Computed values

With r2SCAN+rVV10, we obtain for the LiMgMnIn13GaAs16 (101) surface [C2, No. 5] a surface energy γ of 0.71 J m-2.
Calculations on CdI2-type MnI2 with r2SCAN+rVV10 yield an average volume per atom of 33.6 Å3/atom.
Calculations on the (100) surface of ZrVIr [Amm2] with r2SCAN meta-GGA yield a surface energy γ of 2.65 J m-2.
Calculations on SrCa(SO4)2 [P-1] with HSE06 hybrid DFT yield an E_form of -2.29 eV atom⁻¹.
Calculations on ThCr2Si2-type LaCo2Si2 with r2SCAN meta-GGA yield an average volume per atom of 16.2 Å3/atom. Experimentally, LaCo2Si2 (I4/mmm) has a volume of 16.27 Å³/atom (diffraction).
Calculations on Ca6Te2O13 [P1, No. 1] with r2SCAN meta-GGA yield an E_ST (hole) of 1.18 eV and a position of the hole polaron level relative to the valence band edge of 2.55 eV.
Calculations on La4Pt6O19 [Pn-3] with r2SCAN meta-GGA yield a magnetization M of 0.07 Bohr magnetons per atom.
Calculations on Cd6ZnSb2Te4 [C2/c, No. 15] with r2SCAN+rVV10 yield a bulk modulus K of 43 GPa.